Simulation summary

Compound & Symmetry & System & Functional & Remark & Result & measured \\
\hline
Sc₃AlO₆ & C2/m & Y-on-Sc substitution (5-fold site), 1 in 12 & r2SCAN+D3(BJ)-ATM & - & calculated largest energy gap near the Fermi level 3.868 eV; calculated energy gap between occupied and unoccupied states 3.868 eV & - \\
Hf₃VO₈ & C2/m & - & HSE06 & doubtful & calculated largest energy gap near the Fermi level 2.756 eV & - \\
Hf₄SnS₇Se₃ & P3m1 & Zr-on-Hf substitution (site 3 of 4), 1 in 12 & HSE06+D3(BJ) & - & calculated largest energy gap near the Fermi level 1.127 eV; calculated energy gap between occupied and unoccupied states 1.127 eV & - \\
In₅AlP₆ & Pmm2 & neutral P monovacancy (site 3 of 4), 24-atom cell & PBE0 & - & calculated largest energy gap near the Fermi level 0.829 eV; calculated energy gap between occupied and unoccupied states 0.000 eV & - \\
In₂Al₂AsSb₃ & C2 & - & HSE06 & - & calculated largest energy gap near the Fermi level 1.089 eV; calculated energy gap between occupied and unoccupied states 1.089 eV & - \\
Ca₃PBr₃ & Pm3̄m & Cu-on-Ca substitution, 4.76% Cu & HSE06 & - & calculated largest energy gap near the Fermi level 1.699 eV; calculated energy gap between occupied and unoccupied states 0.798 eV; M_tot per cell 1 Bohr magnetons; maximum site-projected spin moment 0.622 Bohr magnetons & - \\
Mg₂HfZrN₄ & P2/m & Bi-on-Zr substitution, 1 in 4 & LDA & - & calculated largest energy gap near the Fermi level 0.226 eV; calculated energy gap between occupied and unoccupied states 0.000 eV & - \\
Cd2SnSe4 & I-42m & Br substituting for Se, 1 in 20 & HSE06 & - & calculated largest energy gap near the Fermi level 0.976 eV; calculated energy gap between occupied and unoccupied states 0.646 eV; M_tot per cell 1 Bohr magnetons; maximum site-projected spin moment 0.207 Bohr magnetons & - \\
KSbP2O8 & R-3 & N substituting for O (4-fold site), 1 in 32 & PBEsol & - & calculated largest energy gap near the Fermi level 1.754 eV; calculated energy gap between occupied and unoccupied states 0.000 eV & - \\
GaAl₅As₆ & C222 & - & HSE06 & - & calculated largest energy gap near the Fermi level 2.108 eV; calculated energy gap between occupied and unoccupied states 2.108 eV & - \\
In₃AlP₂Sb₂ & Cmm2 & neutral P interstitial, 32-atom cell & HSE06 & - & calculated largest energy gap near the Fermi level 0.563 eV; calculated energy gap between occupied and unoccupied states 0.563 eV; M_tot per cell 1 Bohr magnetons; maximum site-projected spin moment 0.188 Bohr magnetons & - \\
Sr₂B₂S₅ & P1 & - & LDA & - & calculated largest energy gap near the Fermi level 2.564 eV; calculated energy gap between occupied and unoccupied states 2.564 eV & - \\
TeO₃ & R3̄c & vanadium-on-Te substitution, 1 in 8 & RS-DDH & doubtful: the run may have ended in a false, metastable or unconverged electronic or spin state & calculated largest energy gap near the Fermi level 2.712 eV; calculated energy gap between occupied and unoccupied states 0.000 eV & undoped TeO3 (VF3-type rhombohedral (phase I, beta-TeO3), R-3c): band gap = 3.25 eV (powder) \\
BaAg₂GeSSe₃ & P1 & neutral antisite Se on the S sublattice, 32-atom cell & HSE12+SOC & - & calculated largest energy gap near the Fermi level 1.411 eV; calculated energy gap between occupied and unoccupied states 1.411 eV & - \\
HfSn₄Se₁₀ & P3̄m1 & I-on-Se substitution (site 3 of 5), 1 in 30 & TASK & doubtful & calculated largest energy gap near the Fermi level 0.769 eV & - \\
InGa₃Al₃N₇ & R3m & - & DD-PBE0 & - & calculated largest energy gap near the Fermi level 2.521 eV; calculated energy gap between occupied and unoccupied states 2.521 eV & - \\
NbSe₂Cl₂ & P1̄ & W-on-Nb substitution, 1 in 6 & HSE06+D3(BJ) & - & calculated largest energy gap near the Fermi level 0.753 eV; calculated energy gap between occupied and unoccupied states 0.715 eV; M_tot per cell 1 Bohr magnetons; maximum site-projected spin moment 0.238 Bohr magnetons & - \\
Be₂PN₃ & Cmc2₁ & - & r2SCAN+D3(BJ)-ATM & - & calculated largest energy gap near the Fermi level 5.527 eV; calculated energy gap between occupied and unoccupied states 5.527 eV & - \\
HfGe₄SiN₈ & R3m & - & HSE06 & - & calculated largest energy gap near the Fermi level 2.738 eV; calculated energy gap between occupied and unoccupied states 2.738 eV & - \\
BaPbHf2O6 & Amm2 & neutral Pb vacancy, 40-atom cell & SOGGA11 & - & calculated largest energy gap near the Fermi level 4.366 eV; calculated energy gap between occupied and unoccupied states 0.000 eV & - \\
BiSb₅Se₂Te₇ & P3m1 & neutral Sb monovacancy (site 5 of 5), 45-atom cell & HSE06+D3(BJ) & doubtful: the k-mesh, or the interpolation on it, may be too coarse & calculated largest energy gap near the Fermi level 0.417 eV & - \\
Sc3In2AlN6 & P2/m & Si substituting for In, 1 in 4 & r2SCAN+SOC & - & calculated largest energy gap near the Fermi level 1.154 eV; calculated energy gap between occupied and unoccupied states 0.000 eV & - \\
Zn₂V₃O₈ & C2/m & neutral antisite vanadium on the Zn sublattice, 26-atom cell & HISS & - & calculated largest energy gap near the Fermi level 2.259 eV; calculated energy gap between occupied and unoccupied states 2.259 eV; M_tot per cell 9 Bohr magnetons; maximum site-projected spin moment 1.246 Bohr magnetons & - \\
BaSrAg₂P₂ & P3̄m1 & - & HSE06 & - & calculated largest energy gap near the Fermi level 0.739 eV; calculated energy gap between occupied and unoccupied states 0.739 eV & - \\